When praseodymium iron cobalt phosphide (PrFe4Co2P6) [Cmcm] is calculated with PBE, the V/N is 13 Å^3/atom. We ran PBEsol on ordered AlP0.2As0.8 [I-4] (-4.5% (001) biaxial strain) and found that its lattice parameter along the a axis is 8.512 angstrom, its cell length c is 5.884 angstrom, its crystallographic density Dx is 3.627 g cm⁻³, its mean nearest-neighbour distance is 2.382 angstrom, its shortest As nearest-neighbour distance is 2.419 angstrom and its longest As bond length in the first coordination shell is 2.425 angstrom. When barium strontium lead oxide (BaSr2Pb3O9) [P4/mmm] is calculated with PBEsol, the ΔEf is -1.7 eV per atom. When scandium indium oxide (ScInO3) [P63/mmc] (+3% (10-10) biaxial strain) is calculated with HSE03, the calculated energy gap is 3.5 eV. We ran HSE06 on CsBaClBr2 [P4/mmm] and found that its calculated direct gap Eg,dir is 5.422 eV. When ordered AlP0.5As0.25Sb0.25 [Pmm2] is calculated with PBEsol (remark: doubtful), the static dielectric constant is 12. We ran LDA on the Mn-Fe compound MnFe2 [C2/m] (+1.5% (001) biaxial strain) and found that its density of states within about 0.4 eV of the Fermi energy is 1.349 states/eV per atom and its maximum local spin moment is 1.128 Bohr magnetons. We ran PBE on ordered Nb0.5Ta0.5W [P2/m] and found that its V/N is 17 Å^3/atom. When scandium bismuth iron oxide (ScBi2FeO6) [R3] is calculated with r²SCAN (remark: not the ground state; doubtful), the harmonic average of the effective mass of holes over crystal directions is 1.616 m_0. We ran PBE on lithium manganese dioxide [P2/c] (+1.5% [001]/[010] shear strain) (remark: doubtful: the differences between the cells may be largely numerical noise or rounding) and found that its electron effective mass m* is 1.65 m_0. We ran PBE+D3(BJ) on Nb2SSe2Te [P3m1] (+1% biaxial strain in the (0001) plane) and found that its density of states within about 0.2 eV of the Fermi energy is 0.964 states/eV per atom, its strain-induced change in total energy is 2.059 meV/atom and its direction-averaged in-plane stress σip (positive for tension) is 1.712 GPa. When In [P6/mmm] is calculated with PET-OMAD-S (machine-learned potential), the elastic constant C11 is 70.12 GPa, the elastic constant C12 is 43.12 GPa, the elastic constant C13 is 14.08 GPa, the elastic constant C33 is 93.85 GPa and the elastic constant C44 is -11.70 GPa. When gallium aluminum arsenide (Ga4Al3As7) [R3m] (R3m site ordering, fraction of unlike pairs = 43%) is calculated with PET-MAD-S 1.6+D3(BJ) (machine-learned potential), the ΔEf is -0.5 eV per atom. When rock-salt hafnium(III) nitride [Fm-3m] is calculated with LDA, the V/N is 11 Å^3/atom. In experiments on HfN (Fm-3m), the volume is 11.53 Å³/atom (diffraction). When TaMo7 [C2/m] is calculated with LDA, the crystallographic density Dx is 11.52 g cm⁻³, the mean nearest-neighbour distance is 2.700 angstrom, the lattice parameter along the a axis is 5.435 angstrom, the b is 8.859 angstrom, the cell length c is 5.416 angstrom and the ∠(a, c) of the conventional cell is 109.5 °. We ran PBE on an atomically thin sheet of hafnium tin selenide (HfSnSe4) (+2% uniaxial strain along the shortest lattice vector) (remark: doubtful) and found that its strain-induced change in total energy is 2.885 meV/atom. When SnS [F-43m] is calculated with rev-vdW-DF2 (remark: doubtful: the gap is so narrow that the bands may be crossed or inverted), the calculated energy gap is 0.0 eV. As measured, SnS (orthorhombic distorted rocksalt) has a band gap of 1.1 eV. We ran PBE on Cd2SSe [P3m1] (+2% uniaxial strain along [0001]) and found that its V/N is 28 Å^3/atom. When ordered Ga0.75Al0.25N [P3m1] ((0001) plane strained biaxially by +1%, remaining dimensions unchanged) is calculated with PBEsol, the electron effective mass m* is 0.21 m_0. We ran PBEsol on lanthanum scandium oxide (LaSc3O6) [P3m1] (in the LaY3O6 lattice) (remark: doubtful) and found that its electron effective mass m* is 1.12 m_0. When scandium lead tantalum oxide (ScPb2TaO6) [Imm2] (Pmm2 site ordering, fraction of unlike pairs = 100%) is calculated with PBEsol, the harmonic average of the effective mass of holes over crystal directions is 0.539 m_0 and the ΔE relative to the Amm2 configuration is -19.21 meV/atom. When an atomically thin sheet of Ga2Ge2S5 (in the Sc2Ge2S5 lattice) is calculated with vdW-DF, the E_vac − E_VBM is 5.7 eV. When ordered Sc0.75Al0.25N [R-3m] is calculated with PBE, the V/N is 11 Å^3/atom. We ran optB88-vdW on CaCdPF [P4/nmm] and found that its V/N is 19 Å^3/atom.